DFT results

CuCdSnO3 (P4mm) was studied in rev-vdW-DF2, where its heat of formation equals -0.93 eV per atom.

Within GW (G0W0 from PBE), zincblende aluminum monophosphide (F-43m) (-1% isotropic strain within the (110) plane) is found to have a computed smallest direct gap of 4.152 eV. When unstrained AlP (F-43m) is measured, the smallest direct gap is 3.62 eV (experimental value from Madelung's handbook).

ordered SrHf<sub>0.5</sub>Ti<sub>0.5</sub>O<sub>3</sub> (Amm2) was studied in r²SCAN, where its volume equals 13.1 Å3/atom.

ordered ZrTa<sub>0.5</sub>Nb<sub>0.5</sub>Si<sub>2</sub> (P2/m) ((100)-plane biaxial strain: +2%, cell clamped out of plane) was studied in GGA-PBEsol, where its electronic density of states near the Fermi level (within about 0.2 eV) equals 0.602 states/eV per atom, its strain energy equals 12.34 meV per atom and its mean in-plane stress (negative in compression) equals 5.460 GPa.

PtNiGe (Pm) was studied in MS2, where its electronic density of states near the Fermi level (within about 0.4 eV) equals 0.280 states/eV per atom.

Within GGA-PBEsol, ReC2 (P63/mmc) (remark: without LO-TO splitting) is found to have a highest-frequency Γ mode without LO–TO splitting of 640 cm⁻¹.

tetragonal scheelite BiVO4 (I41/a) was studied in WC, where its electron band mass equals 1.09 mₑ.

Within GGA-PBEsol, AlBP<sub>2</sub> (R3m) is found to have a density ρ of 2.615 g/cm3, an average nearest-neighbor distance of 2.076 Å, a length of lattice vector a of 3.505 Å, a c of 17.86 Å and a mean first-shell distance at the P site of 2.134 Å.

Fe<sub>2</sub>CoNi (P4/mmm) (-0.75% isotropic strain within the (001) plane) was studied in PET-OMat-S (machine-learned potential), where its strain energy equals 0.763 meV per atom and its mean in-plane stress (negative in compression) equals -1.361 GPa.

Within PET-OMat-S+D3(BJ) (machine-learned potential), Cs<sub>4</sub>CdPb<sub>3</sub>Br<sub>12</sub> (Im-3m) (+1.2% isotropic strain within the (001) plane) is found to have a volume of 40.4 Å3/atom.

Within GGA-PBE, ordered Hg<sub>0.25</sub>Zn<sub>0.75</sub>S<sub>0.875</sub>Se<sub>0.125</sub> (P3m1) (+1% isotropic strain within the (11-20) plane) is found to have a volume of 22.4 Å3/atom.

Sn3Si3C2 (P3m1) (on the lattice of Ge3Si3C2) was studied in GGA-PBE, where its electronic density of states near the Fermi level (within about 0.2 eV) equals 0.292 states/eV per atom.

TiNb (R-3m) was studied in GGA-PBE, where its electronic density of states near the Fermi level (within about 0.4 eV) equals 1.641 states/eV per atom.

Within PBE+D3(BJ), InAl3P2As2 (Pm) (+0.8% biaxial strain in the (001) plane) is found to have an electron band mass of 0.33 mₑ.

A two-dimensional structure of stannic selenide (under an in-plane biaxial strain of +2%) was studied in GGA-PBE, where its min. optical phonon freq. at Γ (imag. as negative) equals 102.9 cm⁻¹.

KLaTi<sub>2</sub>O<sub>6</sub> (P4/mmm) was studied in GGA-PBE, where its computed electronic band gap equals 1.87 eV.

Sc<sub>2</sub>InBN<sub>4</sub> (P3m1) (under an applied pressure of 8 GPa) was studied in GGA-PBEsol, where its volume equals 12.1 Å3/atom.

Within LDA, ScSb<sub>3</sub>Se<sub>4</sub>Te<sub>2</sub> (R3m) (remark: without LO-TO splitting) is found to have a highest-frequency Γ mode without LO–TO splitting of 250 cm⁻¹.

AuScF4 (R-3m) was studied in SevenNet-l3i5 (machine-learned potential), where its C11 equals 85.31 GPa, its C12 equals 64.99 GPa, its C13 equals 45.57 GPa, its C33 equals 86.95 GPa and its C44 equals -149.3 GPa.

ordered InP<sub>0.75</sub>As<sub>0.25</sub> (Amm2) was studied in r²SCAN, where its volume equals 26.4 Å3/atom.

Within GGA-PBE, YMg (Pm-3m) (in the YZn lattice) (remark: without LO-TO splitting) is found to have a highest-frequency Γ mode without LO–TO splitting of 276 cm⁻¹.

Within GGA-PBE, W<sub>2</sub>MoN<sub>3</sub> (P-6m2) ([1-100] axis strained uniaxially by -1%) is found to have a volume of 10.2 Å3/atom.

tantalum monoarsenide (F-43m) was studied in WC, where its electronic density of states near the Fermi level (within about 0.2 eV) equals 1.102 states/eV per atom, its Fermi velocity averaged over the Fermi surface equals 2.938 10⁵ m/s and its total energy with respect to the I41md structure equals 1176 meV per atom.

BaPbFeBiO6 (F-43m) was studied in GGA-PBEsol, where its heat of formation equals -1.49 eV per atom.

Within LDA, LiBiZr2Se6 (Pmm2) (at 0.5 GPa) is found to have a volume of 27.4 Å3/atom.

Within WC, ordered Sr<sub>0.5</sub>Ba<sub>0.5</sub>ZrO<sub>3</sub> (I-42m) is found to have a heat of formation of -3.52 eV per atom.

L10 MnPd (P4/mmm) was studied in GGA-PBE, where its volume equals 14.8 Å3/atom. In the lab, it shows a volume of 14.84 Å³/atom (diffraction).

Within LDA, 3R-CaGe2 (R-3m) is found to have an electronic density of states near the Fermi level (within about 0.2 eV) of 0.177 states/eV per atom and a Fermi velocity averaged over the Fermi surface of 4.632 10⁵ m/s.

Within optB88-vdW, PdCoSi<sub>4</sub> (R-3m) (under an applied pressure of 1.5 GPa) is found to have an electronic density of states near the Fermi level (within about 0.2 eV) of 0.196 states/eV per atom.

Within GGA-PBE, Ni<sub>3</sub>CuSnP<sub>10</sub> (R3m) is found to have a length of lattice vector a of 7.053 Å and a c of 17.67 Å.

InGaZnO4 (R3m) (-2% biaxial strain in the (0001) plane) was studied in GGA-PBE (remark: doubtful), where its hole effective mass (harmonic mean over directions) equals 1.004 mₑ.

MnAuP (P-62m) was studied in SevenNet-l3i5 (machine-learned potential) (remark: doubtful: it relaxed to a cell whose proportions differ from the given one's by over 8%; without LO-TO splitting), where its highest-frequency Γ mode without LO–TO splitting equals 342 cm⁻¹.